Calculated properties

Measurements on AlSb (F-43m) find a density of 4.26 g/cm³ (cubic, 298 K) and a = 6.136 Å (zincblende, 298 K). With r²SCAN, we obtain for AlSb a D_calc of 4.179 g cm⁻³, an average nearest-neighbor distance of 2.677 Å, an a-axis lattice constant of 6.183 Å and an average distance from the Sb site to its 4 nearest neighbors of 2.677 Å.
Calculations on a free-standing 2D crystal of GaSe with GGA-PBEsol yield a harmonic mean of the directional hole effective masses of 3.053 m0 and an average in-plane Young's modulus of the sheet of 71.26 N/m.
With GGA-PBEsol, we obtain for Cu3Ge [#187] an a-axis lattice constant of 2.691 Å, a unit-cell edge length c of 8.199 Å, a D_calc of 8.505 g cm⁻³, an average nearest-neighbor distance of 2.547 Å, a shortest Cu–neighbor distance in the first coordination shell of 2.522 Å and a maximum distance from Cu to its first-shell neighbors of 2.691 Å.
Calculations on WSnO5 [#6] (biaxially strained by -0.5% in the (001) plane) with GGA-PBEsol (remark: doubtful) yield a harmonic mean of the directional hole effective masses of 2.086 m0.
With LDA (VWN), we obtain for AlVHfC [#164] (P-3m1-ordered, unlike-pair fraction 25%) a density of states within about 0.4 eV of the Fermi energy of 0.538 states/eV per atom.
With DFT-LDA, we obtain for Ag3LiH4F8 [#166] (at 6 GPa) an electron band mass of 0.58 m0.
Calculations on SnZrCaPbO6 [#216] with GGA-PBE yield a volume per atom of 14.1 Å^3/atom.
Measurements on SiC (4H, P63mc) find a hole mass of 1 m_e (density-of-states). With PBE+D3, we obtain for SiC [#156] a harmonic mean of the directional hole effective masses of 0.573 m0.
Calculations on Sn2ZnCuO6 [#146] (at 16 GPa) with GGA-PBEsol yield a DOS(EF) of 0.437 states/eV per atom, a spin polarisation in the vicinity of the Fermi level of -100 % and a max. atomic spin moment ms of 0.618 μB.
With GGA-PBEsol, we obtain for Heusler Pd2MnGe a density of states within about 0.2 eV of the Fermi energy of 0.497 states/eV per atom, a ⟨vF⟩ of 5.617 10⁵ m/s, a spin polarisation in the vicinity of the Fermi level of -11.29 % and a max. atomic spin moment ms of 3.655 μB.
Calculations on SnSi2CGe2 [#156] ([0001] axis strained uniaxially by -3%) with PET-OMat-S (machine-learned potential) yield a volume per atom of 19.7 Å^3/atom.
Calculations on antiperovskite PdMn3N [#221] (spin polarisation off) with GGA-PBEsol yield a density of states within about 0.4 eV of the Fermi energy of 1.342 states/eV per atom and an energy relative to the FM-initialized state of 63.09 meV per Mn atom.
Experimentally, FePSe3 (R3) has a volume of 22.43 Å³/atom (diffraction). Calculations on FePSe3 [#148] with PBE+D3(BJ) (remark: doubtful) yield a volume per atom of 18.7 Å^3/atom.
Calculations on MoWSe4 [P-6m2] with rVV10 yield a ΔHf of -0.53 eV/atom.
In experiments on Zr3N4 (Pnma), the Young's modulus is 171.5 GPa (film, mean of five paired hardness and modulus readings). With MACE-MPA-0 (machine-learned potential), we obtain for spinel Zr3N4 a Voigt–Reuss–Hill shear modulus of 61.14 GPa, an E_VRH of 164.4 GPa, a C11 of 230.9 GPa, a C12 of 148.3 GPa, a C44 of 79.53 GPa and a ν (Hill average) of 0.344.
Calculations on Cu2SrO2 [#141] (+3% biaxial (001) strain at constant perpendicular cell length) with PET-OMat-S (machine-learned potential) yield an E_strain of 10.55 meV per atom and an average in-plane stress (tensile positive) of 3.520 GPa.
When GeHfO4 (I41/a) is measured, the volume is 10.34 Å³/atom (diffraction). Calculations on GeHfO4 [#186] with GGA-PBE yield a volume per atom of 25.7 Å^3/atom.
In experiments on Al2SiO5 (Pnma), the band gap is 9.1 eV (single crystal, XPS valence edge plus core-level electron energy loss onset). Calculations on Al2SiO5 [Cmcm] with HSE06+D4 yield a theoretical lowest direct bandgap of 7.561 eV.
With RPBE, we obtain for CoAg [P-6m2] a density of states within about 0.2 eV of the Fermi energy of 0.979 states/eV per atom, a ⟨vF⟩ of 3.472 10⁵ m/s, a spin polarisation in the vicinity of the Fermi level of -70.76 % and a max. atomic spin moment ms of 1.876 μB.
Calculations on GaScMgO4 [#160] ([0001] axis strained uniaxially by +3%) with TPSS yield an electron band mass of 0.39 m0.
With GGA-PBE, we obtain for rutile VO2 [#136] (+3% strain along the [100] axis, no transverse cell relaxation) a magnetization M of 0.33 μB per atom.
With MACE-MPA-0+D3(BJ) (machine-learned potential), we obtain for BaO6BrCl [#9] (biaxially strained by +2.4% in the (010) plane) an E_strain of 3.227 meV per atom and an average in-plane stress (tensile positive) of 1.208 GPa.
Calculations on cotunnite SrF2 with GGA-PBE yield a theoretical band gap of 7.37 eV.
With DFT-LDA, we obtain for SnMgS2 [#129] (at 4 GPa) a volume per atom of 20.3 Å^3/atom.
Calculations on HgMg5S3Te3 [#156] with PET-MAD-S 1.6 (machine-learned potential) (remark: without LO-TO splitting) yield a highest Γ-point phonon frequency of 378 cm^-1.
With vdW-DF-cx, we obtain for NbAlSr4O8 [#12] (remark: doubtful: it includes the strain energy of another functional's geometry) a ΔHf of -3.26 eV/atom.
With revPBE, we obtain for TiCu [#221] (lattice fixed to that of CuZr) (remark: doubtful) a density of states within about 0.2 eV of the Fermi energy of 0.862 states/eV per atom and a spin polarisation in the vicinity of the Fermi level of 5.68 %.
Calculations on GeHf2N4 [#11] with GGA-PBEsol (remark: without LO-TO splitting) yield a highest Γ-point phonon frequency of 870 cm^-1.
With GGA-PBEsol, we obtain for cubic K2SiF6 [Fm-3m] a static dielectric constant of 6.1.
With GGA-PBE, we obtain for W2TaO8 [#38] ([010] axis strained uniaxially by -0.8%) a density of states within about 0.4 eV of the Fermi energy of 0.203 states/eV per atom.
Calculations on Ca4As2Se [#187] with optB88-vdW yield a volume per atom of 36.9 Å^3/atom.
With optB88-vdW, we obtain for SnTiS2Se2 [#156] (remark: doubtful: it includes the strain energy of another functional's geometry) a ΔHf of -0.81 eV/atom.